DFT results

* Mg3Hg4Se2Te5 (R3m), +1.6% uniaxial strain along [0001], other dimensions held: HSE06 calculated E_gap 0.51 eV
* W2NbSe4Te2 (P3m1): HSE06 calculated E_gap 0.00 eV
* C10H10F6IN2P (C2/m), -1.5% (100) biaxial strain, out-of-plane dimension fixed: HSE06+D3(BJ) calculated direct gap Eg,dir 4.674 eV
* GeSb2Te4, sheet: PBEsol length of lattice vector a 4.181 angstrom, mean NN distance 2.944 angstrom, thickness between the outermost atoms 10.91 angstrom, minimum distance from Ge to its nearest neighbors 2.793 angstrom, longest Ge–X distance (X = first-shell neighbor) 2.793 angstrom
* C14 Cr2Ti (P6_3/mmc), ε_biax = -1.5% in the (10-10) plane: r2SCAN c-axis length 7.668 angstrom, crystallographic density Dx 6.452 g/cm³, mean NN distance 2.492 angstrom, minimum distance from Ti to its nearest neighbors 2.741 angstrom, longest Ti–X distance (X = first-shell neighbor) 2.983 angstrom, out-of-plane strain ε⊥ for the (10-10) orientation 1.387 % [observed: unstrained Cr2Ti (P63/mmc): a = 4.942, c = 7.992 Å (powder XRD)]
* BiNSe2F6 (Cmmm): LDA (remark: doubtful: it relaxed to a cell whose proportions differ from the given one's by over 8%) formation energy per atom -1.21 eV per atom
* L12 Pd3Fe: LAK net magnetic moment μ 1.08 μB per atom [observed: saturation moment per atom 1.147 μB (experimental moment per unit cell)]
* TaCoNi (Cmcm): PBEsol V/N 12.6 Å^3/atom
* tetrabasic lead sulfate (Pb5SO8), ε_biax = -1% in the (001) plane: HSEsol+SOC calculated direct gap Eg,dir 3.142 eV
* Hf3Te2 (I4/mmm), +2.4% (001) biaxial strain, out-of-plane dimension fixed: r²SCAN+D3(BJ) average DOS within approximately ±0.2 eV of the Fermi level 0.486 states/eV per atom, energy difference ΔE with respect to the unstrained lattice 19.97 meV per atom, average in-plane stress (σxx + σyy)/2 (tensile > 0) 5.003 GPa
* PtNi (Amm2), +1% uniaxial strain parallel to [001]: WC net magnetic moment μ 0.55 μB per atom [observed: unstrained PtNi (disordered, Fm-3m): saturation moment per atom 0.25 μB (disordered, vibrating sample magnetometer)]
* ZnAl2S4 (P-3m1): r²SCAN+D3(BJ) electron band mass 0.59 mₑ
* A15 Nb3Sn (Pm-3n), -3% biaxial strain in the (110) plane: r2SCAN energy difference ΔE with respect to the unstrained lattice 20.41 meV per atom, average in-plane stress (σxx + σyy)/2 (tensile > 0) -7.721 GPa
* Ni2RhFe (P4/mmm): r2SCAN average DOS within approximately ±0.2 eV of the Fermi level 0.520 states/eV per atom, Fermi velocity averaged over the Fermi surface 4.248 10⁵ m/s, spin polarisation near the Fermi level -32.38 %, GH 100.5 GPa, Young's modulus (Voigt–Reuss–Hill average) 261.3 GPa, C11 292.5 GPa
* RuB2 (Pmmn): r2SCAN length of lattice vector a 2.873 angstrom, lattice constant b 4.645 angstrom, c-axis length 4.038 angstrom, crystallographic density Dx 7.562 g/cm³, mean NN distance 1.935 angstrom [observed: a = 2.865 Å (neutron powder diffraction, on the paper's own axes), density 7.567 g/cm³ (X-ray)]
* ZrSnO3 (Amm2), ε_biax = +0.5% in the (010) plane: DD-r²SCANH calculated E_gap 3.38 eV